Formula  Symmetry  System  experimental value  Method  Result
Rb2MnSnSe2S2  #113  -  -  DFT-HSE06  calculated minimum direct energy gap 2.77 eV
Zn2V2O7  #2  nonmagnetic calculation  -  r²SCANh  calculated minimum direct energy gap 3.87 eV; volumetric mass density 4.08 g/cm³
ThSiO4  I41/amd  -  -  DFT-HSE06  calculated minimum direct energy gap 7.00 eV
SrMgS2  R-3m  -  -  DFT-HSE06  calculated minimum direct energy gap 4.19 eV; calculated band gap with SOC 3.56 eV
TlAl3V4O16  #148  -  -  DFT-HSE06  calculated minimum direct energy gap 3.71 eV; calculated band gap with SOC 3.69 eV
Sr2Cu3NbO6  #193  -  -  DFT-HSE06  calculated minimum direct energy gap 2.83 eV; calculated band gap with SOC 2.82 eV
La3NTe3  #62  -  -  r²SCAN+rVV10  calculated minimum direct energy gap 1.03 eV
RaSnO3  #194  -  -  DFT-HSE06  calculated minimum direct energy gap 3.33 eV; calculated band gap with SOC 3.26 eV
anti-CdCl2-type Cs2O  -  -  smallest direct gap = 2.2 eV (powder, 4.2 K, optical absorption)  r²SCAN+rVV10  calculated minimum direct energy gap 2.18 eV
InAs3O6  #4  -  -  DFT-HSE06  calculated minimum direct energy gap 4.14 eV; volumetric mass density 3.84 g/cm³
SiN  #194  -  -  DFT-HSE06  calculated minimum direct energy gap 3.87 eV
CsGaTeS  C2/c  -  -  DFT-HSE06  calculated minimum direct energy gap 3.12 eV; calculated band gap with SOC 2.88 eV